{"compound": "Y2W", "space_group": "I4/mmm", "method": "DFT-r2SCAN", "remark": "without LO-TO splitting", "top optical phonon [cm-1]": 179}
{"compound": "HfPo", "space_group": "P63/mmc", "method": "DFT-r2SCAN", "volume [Å³/atom]": 25.8, "experimental value": "volume 23.95 Å³/atom (diffraction)"}